Computed values

Task: estimate the r²SCAN result for the pyrochlore Pt2Nd2O7 (211) surface.
Answer: workfunction 4.98 eV

Task: estimate the Boltzmann equation in r²SCAN+U result for delafossite CrCuO2.
Answer: off-diagonal share of the phonon thermal conductivity at 300 K in an r2SCAN+U BTE calculation 0.22 % and average frequency-normalised phonon broadening at 300 K from r2SCAN+U Boltzmann transport calculations 0.92 %

Q: What does phonons alone in r²SCAN, at 300 K give for Nb4GaC2 (P63/mmc) (spin-orbit: if heavy)?
A: The phonon-limited electrical resistivity at 300 K is 20.89 uOhm cm and the electron MFP at 300 K (r²SCAN, incl. SOC correction if any) is 11.6 nm.

Task: estimate the HSE06 result for CdZnGe2P4 (I-4).
Answer: net magnetization 0.00 μ_B/atom

Task: estimate the G₀W₀@r²SCAN, before the exciton result for Li2ZnGeSe4 (Pc).
Answer: computed G₀W₀ quasiparticle gap (excitonic effects neglected) 3.46 eV

Task: estimate the r²SCAN+rVV10 result for tetragonal yttrium sulfide Y4S5 (I4/m, #87).
Answer: average volume per atom 23.0 Å^3/atom

Q: What does HSE06 give for tetragonal silver indium tin sulfide AgInSnS4 (P4_122, #91)?
A: The computed smallest valence-to-conduction band separation at the same k-point is 1.85 eV and the computed E_g^SOC is 1.69 eV.

In experiments on GaS (P63/mmc), the formation enthalpy is -210 kJ/mol, or -1.09 eV/atom (298 K, thermochemical tables).
Task: estimate the HSE06+D3 result for rhombohedral gallium sulfide GaS (R-3m, #166).
Answer: ΔE_f -0.76 eV per atom

Q: What does r²SCAN+rVV10 give for P2-CoNaO2?
A: The ΔE_f is -1.62 eV per atom.

Task: estimate the r²SCAN result for tetragonal Al2SiTe (I-42d, #122).
Answer: computed Kane parameter E_p for the transition across the lowest direct bandgap 0.00 eV

Task: estimate the r²SCANh result for monoclinic lanthanum silver oxide La3AgO6 (P2/m, #10).
Answer: computed smallest valence-to-conduction band separation at the same k-point 2.38 eV, computed E_g^SOC 2.25 eV, mass per unit volume 6.69 g/cm^3 and ΔE vs. competing phases -4 meV atom⁻¹

Q: What does r²SCAN+rVV10 give for the zinc selenide ZnSe?
A: The net magnetization is 0.00 μ_B/atom.

Q: What does r²SCAN give for monoclinic LaMg3Ir intermetallic (P2_1/m, #11)?
A: The shear modulus μ is 20 GPa and the E-modulus is 53 GPa.

Q: What does r²SCAN+rVV10 give for cubic lithium zirconium sulfide LiZr2S4 (Fd-3m, #227)?
A: The ΔE_f is -1.80 eV per atom.

Q: What does HSE06 give for Cu2MgSnSe4 (I-4)?
A: The computed bandgap is 1.00 eV.

Task: estimate the full matrix elements in PBEsol, on HSE06's bands result for K3DySb2O6 (P-3m1).
Answer: electron mobility calculated with full electron–phonon matrix elements 20 cm2/V·s

Task: estimate the r²SCAN+rVV10 result for hexagonal rubidium lanthanum selenide RbLa3Se4 (P6_3/mmc, #194).
Answer: mass per unit volume 5.52 g/cm^3, ΔE vs. competing phases 14 meV atom⁻¹, cohesive energy 5.19 eV per atom and Fermi-level density of states 0.39 per eV per atom

Task: estimate the r²SCAN's bands fitted to HSE06's (with spin-orbit coupling) result for monoclinic yttrium scandium sulfide YSc3S6 (P2_1/m, #11).
Answer: SOC-included HSE06 gap of the input bands 1.52 eV

Task: estimate the ensemble Monte Carlo (on r²SCAN's valleys corrected by HSE06, with an input set by hand) result for LiGaO2 (Pna21) (bands: hse06, direction: fastest, kelvin: 300, field: 100, length: 50, alpha: 0.93) (remark: with an input chosen by hand).
Answer: maximum electron drift velocity 1.873 10⁷ cm/s, electric field to reach 90% of the maximum electron drift velocity 560 kV/cm, electron peak-velocity field 920 kV/cm, drop in electron drift velocity from its peak to its value at twice the peak field 22 %, electron drift velocity at 100 kV/cm 0.97 10⁷ cm/s and average electron energy at 100 kV/cm 0.056 eV

Task: estimate the r²SCAN result for orthorhombic TaMo7 intermetallic (Immm, #71).
Answer: shear modulus μ 121 GPa and E-modulus 314 GPa

Task: estimate the Boltzmann equation in r²SCAN+rVV10, with Cd's mass set to 24.3 result for tetragonal ordered Mg0.25Cd0.25Zn0.5Te (I-42m, #121) (temperature: 300, mass of: Cd, mass: 24.3).
Answer: orientation-averaged phonon thermal conductivity at 300 K from the Boltzmann transport equation using r²SCAN and a modified mass for one element 9.60 W/m·K, largest eigenvalue of κ_lat (r2SCAN, phonon BTE, T = 300 K, one element's mass altered) 10.01 W/m·K, lattice thermal conductivity along the least conductive direction at 300 K (BTE, r2SCAN, one element's atomic mass modified) 8.77 W/m·K, ratio of maximum to minimum directional lattice thermal conductivity at 300 K from the Boltzmann transport equation with r2SCAN and an altered atomic mass for one element 1.14, direction-averaged κ_L at 300 K without isotope scattering (r2SCAN phonon BTE, modified atomic mass for one element) 9.87 W/m·K and mean phonon Γ/ω at 300 K (r2SCAN BTE, atomic mass of one species altered) 1.07 %

Task: estimate the strained cells' stresses (r²SCAN+U) result for Sr4Cu2O7 (C2/m) (temperature: 900, bands: hse06, carriers: electrons, doping: 19).
Answer: input longitudinal modulus for the AMSET calculation 124 GPa

Q: What does HSE06 give for orthorhombic calcium indium oxide Ca3In2O6 (Pbam, #55)?
A: The ΔE_f is -2.34 eV per atom.

Q: What does G0W0 with spin-orbit coupling give for Cs2Te3 (Cmc21)?
A: The computed bandgap is 1.57 eV.

Q: What does r²SCAN give for the (100) facet of orthorhombic ErNiSn4 intermetallic (Cmmm, #65) (no spin)?
A: The specific surface energy is 0.73 J m-2.

Q: What does RPBE give for tetragonal Hg2Cd intermetallic (I4/mmm, #139) (compare: elements)?
A: The volume calculated with the RPBE functional is 32.07 Å^3/atom and the RPBE enthalpy of formation ΔH_f at 0 K is 0.171 eV per atom.

Q: What does r²SCAN+rVV10 give for the rhombohedral ordered Hg0.5Zn0.5S (10-14) surface (R3m, #160)?
A: The specific surface energy is 0.52 J m-2.

Task: estimate the r²SCAN+rVV10 result for trigonal BiGeTe3 (P-31m, #162).
Answer: net magnetization 0.00 μ_B/atom

In the lab, Li2HfO3 (Cc) shows a density of 6.54 g/cm³ (directly measured, not X-ray density).
Q: What does r²SCAN give for orthorhombic lithium hafnium oxide Li2HfO3 (Cmmm, #65)?
A: The mass per unit volume is 6.30 g/cm^3, the ΔE vs. competing phases is -20 meV atom⁻¹ and the cohesive energy is 6.01 eV per atom.

Measurements on Y2Ge2O7 (P41212) find a volume of 13.02 Å³/atom (diffraction).
Q: What does r²SCAN give for pyrochlore Y2Ge2O7 (Fd-3m, #227)?
A: The average volume per atom is 11.1 Å^3/atom.

Q: What does HSE06 give for tetragonal gadolinium telluride Gd4Te7 (P-4m2, #115)?
A: The Λ_50 at 300 K (phonon BTE, HSE06) is 4.7 nm, the relative contribution of four-phonon processes to the scattering of heat-carrying modes at 300 K, from the Boltzmann transport equation with HSE06 is 4.6 % and the ratio of polycrystalline to single-crystal lattice thermal conductivity for 50 nm grains at 300 K in HSE06 is 87.4 %.

Q: What does r²SCAN, from the optical spectrum give for Bi3Se4 (R-3m)?
A: The intraband plasma energy ħω_p is 3.27 eV.